According to r2SCAN, HfN2Zr2 [C2/m, No. 12] has an E_f of -1.59 eV atom⁻¹.
At the r2SCAN level, LiBiSiO4 [Pnma] shows an E_f of -2.27 eV atom⁻¹.
According to r2SCAN, NiPm2 [C2/m, No. 12] has an E_f of -0.21 eV atom⁻¹.
Experiment gives CdTe (F-43m) a formation enthalpy of -100 kJ/mol (metal solution calorimetry). At the r2SCAN level, wurtzite CdTe [P63mc] shows an E_f of -0.57 eV atom⁻¹.
According to r2SCAN, Ba [Im-3m] has an E_f of 0.00 eV atom⁻¹.
According to r2SCAN, NaSbTe2 [R-3m] has an E_f of -0.54 eV atom⁻¹.
According to HSE06+D3, AlInSb2 [P-4m2, No. 115] has an E_f of -0.14 eV atom⁻¹.
At the r2SCAN level, Ca2OsSi2 [C2/m, No. 12] shows an E_f of -0.55 eV atom⁻¹.